With GGA-PBE, we obtain for MgPbGe2N4 (Cm) (under 8 GPa) a length of lattice vector a of 8.934 angstrom, a b-axis lattice constant of 5.548 angstrom, a lattice constant c of 5.156 angstrom, a calculated density of 6.760 g/cm³, a mean nearest-neighbour (NN) spacing of 1.913 angstrom and a minimum first-shell coordination distance d_min of N of 1.813 angstrom. Calculations on orthorhombic Sb2Se3 (biaxially strained by -2.25% in the (100) plane) with MACE-MPA-0+D3(BJ) (machine-learned potential) yield a volume of 26.9 Å³ per atom. In the lab, unstrained Sb2Se3 (Pnma) shows a volume of 26.92 Å³/atom (diffraction). Calculations on B3 AgCl (under uniaxial strain of +1% in the [110] direction) with GGA-PBE yield a calculated density of 4.290 g/cm³, a mean nearest-neighbour (NN) spacing of 2.619 angstrom, a minimum first-shell coordination distance d_min of Ag of 2.619 angstrom, a longest Ag–neighbour distance in the first coordination sphere of 2.624 angstrom and an average strain perpendicular to the loading direction of -0.447 %. In the lab, unstrained AgCl (cerargyrite, Fm-3m) shows a density of 5.56 g/cm³ (given as specific gravity). Calculations on a sheet of HfBiCl (+1% biaxial strain in its plane) with PW91 (remark: doubtful) yield a work function Φ of 3.93 eV. Calculations on Bi2OSeTe (R3m) with SevenNet-0 (machine-learned potential) (remark: doubtful: it includes the strain energy of another functional's geometry) yield a formation energy of -0.47 eV per atom. Calculations on hexagonal La2O3 with CHGNet 0.3.0 (machine-learned potential) (remark: without LO-TO splitting) yield a highest optical phonon frequency at Γ of 411 cm^-1. Experimentally, it has a highest zone-centre phonon of 408 cm⁻¹ (single crystal, Raman spectroscopy). Calculations on ZrSnS2Se2 (P-3m1) with GGA-PBEsol yield a calculated band-gap energy of 0.00 eV. Calculations on MgZn5O6 (P3m1) (+2% (0001) biaxial strain, out-of-plane dimension fixed) with rigid-ion Morse (force field) yield a strain-induced change in total energy of 9.372 meV atom⁻¹ and a mean in-plane stress σ_∥ (positive = tensile) of 6.109 GPa.